Calculated properties

ordered Al0.25In0.75N (P-43m)
functional: HISS
remark: without LO-TO splitting
highest zone-center phonon: 678 cm-1

Sc2CF2 (R-3m), (0001) plane strained biaxially by +2.25%
functional: rVV10
remark: without LO-TO splitting
highest zone-center phonon: 622 cm-1

FePt2Ni (P4/mmm), ε_[001] = -0.75%, uniaxial
functional: HSEsol
remark: without LO-TO splitting
highest zone-center phonon: 249 cm-1

NbNi2Si2 (I4/mmm), in the ZrNi2Si2 lattice
functional: PBEsol
remark: without LO-TO splitting
highest zone-center phonon: 514 cm-1

RbCl2 (I4/mmm)
functional: MACE-MPA-0 (machine-learned potential)
remark: without LO-TO splitting
highest zone-center phonon: 338 cm-1

InGaAsP (P-4m2), +1.5% strain along [001], no Poisson relaxation
functional: GFN1-xTB (tight binding)
remark: without LO-TO splitting
highest zone-center phonon: 342 cm-1

In2O3 (Pbcn), ε_[010] = -1.5%, uniaxial
functional: r2SCAN+D4
remark: without LO-TO splitting
highest zone-center phonon: 628 cm-1
experiment: unstrained In2O3 (cubic bixbyite, Ia-3): highest zone-centre phonon 628 cm⁻¹ (powder, 300 K, Raman scattering)

LiCdPSe4 (I-4)
functional: r2SCAN
remark: without LO-TO splitting
highest zone-center phonon: 432 cm-1

CsRb2NbSe3Te (Cm), +1% uniaxial strain along [010]
functional: HSE06
remark: without LO-TO splitting
highest zone-center phonon: 323 cm-1

MnPt5 (Cmmm)
functional: r2SCAN
remark: without LO-TO splitting
highest zone-center phonon: 215 cm-1

Ge5C3 (R3m)
functional: GFN1-xTB (tight binding)
remark: without LO-TO splitting
highest zone-center phonon: 665 cm-1

Zr4Ge2CN (P-3m1)
functional: PET-OMat-S (machine-learned potential)
remark: without LO-TO splitting
highest zone-center phonon: 559 cm-1

CoPtCu (Imm2)
functional: r2SCAN
remark: without LO-TO splitting
highest zone-center phonon: 228 cm-1

NiAs-type PtSn
functional: r2SCAN
remark: without LO-TO splitting
highest zone-center phonon: 187 cm-1

K2SnH6 (P-3m1)
functional: r2SCAN
remark: without LO-TO splitting
highest zone-center phonon: 1604 cm-1

Ba2ZrTiO6 (Fm-3m), ε_[111] = +0.75%, uniaxial
functional: PBEsol
remark: without LO-TO splitting
highest zone-center phonon: 774 cm-1